PET-OMAD-S (machine-learned potential) run on AlInZn3O6 (R3m), -3% (0001) biaxial strain finished: volume per atom = 11.1 Å³ per atom
PBEsol run on CrW7N8 (P3m1) finished: volume per atom = 9.8 Å³ per atom
LDA run on Mo3WSe8 (P-6m2), +1% (0001) biaxial strain finished: volume per atom = 19.7 Å³ per atom
BLYP run on HfNbO4 (P-4m2) finished: volume per atom = 11.6 Å³ per atom
PET-OMat-S (machine-learned potential) run on Ti3BaO6 (P4/mmm), at 3 GPa finished: volume per atom = 12.0 Å³ per atom
PBEsol+D3(BJ) run on Si2N2O (Cmc21), -1.6% biaxial strain in the (001) plane finished: volume per atom = 11.4 Å³ per atom [measured: unstrained Si2N2O (Cmc21): volume 11.82 Å³/atom (diffraction)]
PBEsol run on MnP-type PtGe (Pnma) finished: volume per atom = 16.2 Å³ per atom [measured: volume 16.14 Å³/atom (diffraction)]
LDA run on GaSiGe2 (P-1) finished: volume per atom = 17.1 Å³ per atom
MACE-MPA-0 (machine-learned potential) run on Zn2SeTe (P3m1) finished: volume per atom = 26.7 Å³ per atom
PBE run on Sn2C3Si3 (R3m) finished: volume per atom = 15.9 Å³ per atom
LDA run on W4SSe7 (Cm), +3% [100] uniaxial strain finished: volume per atom = 19.8 Å³ per atom
PBE+D3(BJ) run on SnZrHfS6 (P3m1) finished: volume per atom = 21.9 Å³ per atom
PET-OMat-S (machine-learned potential) run on CdPbS2 (R3m), at 2 GPa finished: volume per atom = 29.2 Å³ per atom
PBEsol run on SnCs2GeI6 (P4/m) finished: volume per atom = 42.9 Å³ per atom
PET-OMat-S (machine-learned potential) run on In6GaAlN8 (P3m1) finished: volume per atom = 14.7 Å³ per atom
r2SCAN run on Pt6GeSi2 (P-6), +1.5% (0001) biaxial strain finished: volume per atom = 15.0 Å³ per atom
PBE run on NaK4Cl5 (C2/m), -1% (001) biaxial strain finished: volume per atom = 29.8 Å³ per atom
PET-MAD-S 1.6 (machine-learned potential) run on SnSiC2 (P3m1), ordered P3m1 structure with 38% unlike-atom pairs finished: volume per atom = 13.2 Å³ per atom
PBE run on Mn2SbPb (P-6m2), +2% (0001) biaxial strain finished: volume per atom = 21.8 Å³ per atom
PBE run on NiPdSi (P-62m), -1% (11-20) biaxial strain finished: volume per atom = 12.7 Å³ per atom
PBEsol run on Ga4CuCdO8 (F-43m) finished: volume per atom = 11.0 Å³ per atom
PBE run on Ir6ReV (P-6m2), +0.75% (10-10) biaxial strain finished: volume per atom = 14.4 Å³ per atom
PET-OMAD-S (machine-learned potential) run on Cd2ZnN2 (I4/mmm), +1.5% uniaxial strain along [110] finished: volume per atom = 14.4 Å³ per atom
PBEsol run on ZrSiC2 (P3m1), -1% (0001) biaxial strain finished: volume per atom = 12.9 Å³ per atom